First-principles data

At the DFT-PBE level, wurtzite GaP (P63mc) (-1% uniaxial deformation along [11-20]) shows a calculated direct band gap of 1.404 eV. Experiment gives GaP (P63mc) a band gap of 2.19 eV (nanostructure, film, 10 K, photoluminescence excitation). According to DFT-PBEsol, HgCd2S2Se (P3m1) has a unit-cell edge length a of 4.192 angstrom, a unit-cell parameter c of 10.27 angstrom, a crystallographic density Dx of 6.043 g/cm3, a ⟨dNN⟩ of 2.545 angstrom, a shortest S nearest-neighbour distance of 2.514 angstrom and a d_max from S to its first coordination shell of 2.560 angstrom. According to mBJ, Sr2HfSnO6 (I4/m) (remark: doubtful) has an electron effective mass m* of 0.53 mₑ. According to PET-OMat-S (machine-learned potential), LiAuCuAl (F-43m) has an E_form of -0.33 eV per atom. According to DFT-PBE, InAuSb2 (P3m1) (remark: without LO-TO splitting) has a highest Γ-point phonon frequency of 156 cm⁻¹. At the DFT (r2SCAN) level, ordered AlSb0.8As0.2 (I-4) shows a minimum optical phonon frequency ω_min at the Γ point (imaginary modes negative) of 88.05 cm⁻¹, a mean high-frequency relative permittivity of 9.925 and a n_avg (long-wavelength limit, mean over directions) of 3.151. At the rigid-ion Morse (force field) level, MgZn2O3 (Cm) (Cm site ordering, fraction of unlike pairs = 44%) shows a ΔE relative to the Cm ordered structure (50% unlike pairs) of 0.538 meV atom⁻¹. At the PET-OMAD-S (machine-learned potential) level, Li2HfMoO6 (R3) (remark: without LO-TO splitting) shows a highest Γ-point phonon frequency of 857 cm⁻¹.